Computed values

At the r2SCAN level, the (001) surface of ScBiO4 [P2/c] (8.0 Å film) shows a valence band maximum below the vacuum level of 7.18 eV.
At the r2SCAN level, the point defect Cd_Ga (site 3 of 4) in Mg2ZnGa9 [P4/mmm] (site fraction 1/18) shows a substitution energy of 0.17 eV.
According to PBEsol, a neutral Si-on-B antisite in YFe2BSi [I4mm] (25-atom cell) (remark: doubtful: it relaxed to a cell whose proportions differ from the given one's by over 8%) has a DOS within ~0.4 eV of E_F of 0.827 states/eV per atom, a spin polarization P close to the Fermi level of -32.31 %, a total spin magnetic moment of the cell of 6.694 μ_B and a largest single-site spin moment (m_max) of 1.090 μ_B.
According to r2SCAN, a neutral Pd-on-Au antisite (site 2 of 5) in VPd3Au12 [P4/mmm] (32-atom cell) (remark: doubtful: the average over energy may be far from the value at the Fermi level itself, and can even change the other way) has a DOS within ~0.4 eV of E_F of 0.455 states/eV per atom.
According to PBEsol+D3, Zn3Sn2SiO9 [C2] (remark: doubtful: it includes the strain energy of another functional's geometry) has an enthalpy of formation of -1.66 eV/atom.
According to r2SCAN, a sheet of OsO2Cl2 (remark: doubtful: the cells may be in different spin or electronic states, so their differences needn't come from the stated change) has an electron work function of 7.28 eV.
At the PBEsol level, a neutral Se vacancy (next to 3 Al) in a sheet of InAlSe3 (45-atom cell) (remark: doubtful) shows a valence band maximum below the vacuum level of 6.15 eV.
At the rev-vdW-DF2 level, the point defect Li_Mg (next to 2 Ag, 9 Mg and 3 Rh) in Mg3RhAg [C2/c] (site fraction 1/18) shows a DOS within ~0.4 eV of E_F of 0.403 states/eV per atom.
At the HSEsol level, a (110)-oriented surface of CaGaI3 [C2/m] (slab thickness = 6.5 Å) shows a valence band maximum below the vacuum level of 6.51 eV.
According to PBEsol, the point defect V_Br[0] in Zn2PBr [I-42d] (relative to the pure elements, supercell of 32 atoms) has a ΔE_f of 3.67 eV.
At the LDA level, Zr substituting for Al in Ta4AlC3 [P63/mmc] (25% Zr) shows a DOS within ~0.4 eV of E_F of 0.355 states/eV per atom.
According to PBEsol, the point defect Si_N in La5NO2S4 [P-1] (site fraction 1/4) has a total spin magnetic moment of the cell of 1 μ_B and a largest single-site spin moment (m_max) of 0.346 μ_B.
At the PBEsol level, a (101)-oriented surface of Mg4GaSn [P4/mmm] (slab thickness = 3.8 Å) shows an E_surf of 0.63 J/m².
At the r2SCAN level, La2Sc4As2S [Cm] shows an enthalpy of formation of -1.16 eV/atom.
At the HISS level, the point defect W_Bi in bismuth orthosilicate [I-43d] (site fraction 1/8) (remark: doubtful) shows a calculated largest energy gap near the Fermi level of 3.559 eV. Measurements on undoped Bi4Si3O12 (I-43d) find an optical gap of 4.35 eV (single crystal, transmission cut-off wavelength).
According to PBEsol, Ti4WC4N [R-3m] has a DOS within ~0.4 eV of E_F of 0.316 states/eV per atom.